Simulation summary

[HSE] Ti3GaCN in P-3m1, No. 164, point defect Sn_Ga, substituted fraction x = 1/8: DOS near EF (about ±0.4 eV) = 0.312 states/eV per atom
[r²SCAN+rVV10] Sc2Ga3AlN6 in Cmmm, (010) surface, 6.4 Å film: conduction band minimum below the vacuum level = 3.52 eV
[SCAN0] Pt4S3Se4Te in Cm, neutral Pt-on-S antisite (site 3 of 3), 24-atom cell: computed largest Eg near the Fermi energy = 1.157 eV, computed electronic gap between occupied and empty levels = 1.157 eV
[HSE12s] (11-20)-oriented Fe2PtNi surface in R-3m, No. 166, 5.2 Å thick: magnetization M = 2.05 μ_B/atom
[r²SCAN] TaRh5Ga4 in P4/mmm, No. 123, point defect In_Ga (site 2 of 2), substituted fraction x = 1/16: unit-cell parameter a = 2.939 angstrom, unit-cell edge length c = 16.28 angstrom, doped-site bond distance d_avg, averaged over the 8 nearest neighbours = 2.668 angstrom, relative change in volume per atom = 1.129 %
[LC-ωPBE] tetragonal AgGaS2: computed largest Eg near the Fermi energy = 7.285 eV, computed electronic gap between occupied and empty levels = 7.285 eV; vs experimental value: band gap = 2.7 eV (77 K, photoluminescence excitation)
[PBEsol+DMFT] FeOBr in P2/c, No. 13: long-time d-shell moment in the paramagnet (maximum over sites) = 4.733 μB, max. instantaneous d moment = 4.757 μB
[r²SCAN] La4NiPt5Mn2Si8 in Fmm2: mean interatomic distance between platinum and its 4 nearest neighbouring atoms = 2.488 angstrom
[GGA-PBEsol] InGa2AlO6 in R-3, neutral Al vacancy, 40-atom cell, from the pure elements: defect formation enthalpy ΔHf = 12.48 eV
[r²SCAN+D3(BJ)-ATM] RbCuO in I4/mmm, No. 139, point defect Cd_Cu, substituted fraction x = 1/12: computed largest Eg near the Fermi energy = 0.522 eV, computed electronic gap between occupied and empty levels = 0.276 eV
[r²SCAN+SOC] PtAl2In2Ga in P-4m2, No. 115: atomic volume = 20.3 Å³ per atom
[r²SCAN+D3(BJ)-ATM] YZr4N4 in I4/m, No. 87: formation enthalpy = -1.80 eV atom⁻¹
[EAM (force field)] Ag2Al in C2/m: atomic volume = 17.0 Å³ per atom
[LDA] (110)-oriented Sc2HfIn surface in P4/mmm, No. 123, 4.6 Å thick: DOS near EF (about ±0.2 eV) = 1.050 states/eV per atom
[HISS+SOC] (100)-oriented RbNaZnS2 surface in C2/c, No. 15, 10.1 Å thick: conduction band minimum below the vacuum level = 2.92 eV
[r²SCAN] MgCdZn2O4 in Cmmm, No. 65, point defect Mg_Cd^×, 32 atoms per supercell: average outward breathing displacement of the defect's nearest neighbours = -0.122 angstrom, maximum host-atom displacement = 0.130 angstrom